First-principles data

PdPt3Co2Si3 [Amm2] (+1.5% uniaxial strain parallel to [100]) was studied in PBEsol, where its volume per atom equals 13.5 Å³/atom.

Within mBJ, ordered Sn0.5Si0.5O2 [Cmmm] is found to have a calculated smallest valence-to-conduction band gap at the same k-point of 3.505 eV.

Mo3Ta3C2N [P3] was studied in SevenNet-l3i5 (machine-learned potential), where its ΔEf equals -0.44 eV per atom.

Within PBEsol, Si2N2O [Imm2] is found to have a crystallographic density Dx of 2.749 g/cm3, a mean NN distance of 1.671 Å, a unit-cell edge length a of 2.900 Å, a lattice constant b of 8.854 Å, a unit-cell parameter c of 4.713 Å and an average distance from the Si site to its 4 nearest neighbors of 1.707 Å. As measured, Si2N2O (Cmc21) has a density of 2.8 g/cm³ (theoretical (fully dense) density).

CoNi2Cu [C2/m] (+2% biaxial strain in the (001) plane, other dimensions held) was studied in PBE, where its net magnetization equals 0.70 μB per atom.

Al6Ni2TaTi3 [P2/m] was studied in PBE, where its volume per atom equals 15.0 Å³/atom.

Within LDA (VWN), ordered Na0.4Li0.6F [I4/mmm] ((001) biaxial strain, ε = -1.5%) is found to have a calculated band-gap energy of 6.89 eV.

InAlP2 [P-4m2] (+1% uniaxial strain along [001]) was studied in revPBE+D3(BJ), where its volume per atom equals 22.3 Å³/atom.

PtNi3Si4 [Pm] (on the lattice of PtNi3Ge4) was studied in r2SCAN, where its mean density of states in a window of roughly ±0.2 eV centred on EF equals 0.292 states/eV per atom.

Y2La4O9 [C2/m] ((001) biaxial strain, ε = -2.25%) was studied in r2SCAN, where its longest La–neighbour distance in the first coordination sphere equals 2.831 Å and its relative change in the (001) interplanar spacing equals 1.226 %.

AlTaO4 [P2/c] was studied in SevenNet-0 (machine-learned potential), where its volume per atom equals 10.3 Å³/atom. In the lab, AlTaO4 (C2/m) shows a volume of 11.73 Å³/atom (diffraction).

Ru2CoNiSi8 [P2/m] was studied in PBE (remark: doubtful: it includes the strain energy of another functional's geometry), where its ΔEf equals -0.33 eV per atom.

Within HSE06@PBE, a 2D form of Bi3Tl2Pt4Br3 (remark: doubtful) is found to have an ionization potential (IP) of 5.63 eV.

Al4Ga4N7As [Pm] was studied in PBE+D3(BJ), where its mean density of states in a window of roughly ±0.4 eV centred on EF equals 0.053 states/eV per atom.

A sheet of InAsS4 (+1% biaxial strain in its plane) was studied in PBEsol, where its calculated band-gap energy equals 0.00 eV.

magnesium chromite (MgCr2O4) [Cmc21] was studied in vdW-DF-C09, where its maximum local spin moment equals 2.596 μB. When MgCr2O4 (phase not stated) is measured, the ordered moment is 2.63 μB (for Cr, 4.2 K).